DFT results

formula & space group & case & method & remark & result & experiment \\
\hline
Ag & Im-3m & +2.4% uniaxial strain along [001] & SCC-DFTB (tight binding) & - & volume 19.2 Å³ per atom & unstrained Ag (Fm-3m): volume = 17.06 Å³/atom (diffraction) \\
Y₄Ni₂ZnGa & No. 166 & - & HSE & - & calculated band gap 0.00 eV & - \\
BaYSe2Cl & P4/mmm & - & GGA-PBEsol & - & bulk modulus 50 GPa & - \\
C₆H₈B₂Te₄ & No. 2 & - & rVV10 & - & volume 16.1 Å³ per atom & - \\
VPd5 & Cmmm & -2.4% biaxial strain in the (100) plane & r²SCAN & doubtful: the average over energy may be far from the value at the Fermi level itself, and can even change the other way & density of states within about 0.2 eV of the Fermi level 0.978 states/eV per atom & - \\
TaNi₂B₄ & No. 71 & - & r²SCAN & - & volume 8.6 Å³ per atom & - \\
La₃Sb₂Te & No. 164 & - & HSE & - & bulk modulus 56 GPa & - \\
Pb4SSe2Te & P2/m & at 1.5 GPa & r²SCAN & - & calculated band gap 0.38 eV & - \\
B2 SnTe & - & - & optPBE-vdW & - & volume 30.4 Å³ per atom & SnTe (Fm-3m): volume = 31.11 Å³/atom (diffraction) \\
CaAg₆Ge₂ & No. 123 & (001) in-plane biaxial strain of -1% & r²SCAN & - & lattice constant a 4.308 Å; lattice constant c 9.181 Å; density 8.113 g/cm³; mean distance to the nearest neighbour 2.700 Å; longest distance from Ag to its first shell of neighbours 3.387 Å; strain normal to the (001) plane 1.229 % & - \\
Hf₂ZnC & No. 194 & - & PET-OMat-S (machine-learned potential) & without LO-TO splitting & highest zone-center phonon 591 cm⁻¹ & - \\
V₆TeSe & No. 143 & under an applied pressure of 12 GPa & r²SCAN & - & lattice constant a 6.663 Å; lattice constant c 8.155 Å; density 8.139 g/cm³; mean distance to the nearest neighbour 2.411 Å; shortest distance from V to its first shell of neighbours 2.328 Å; longest distance from V to its first shell of neighbours 3.007 Å & - \\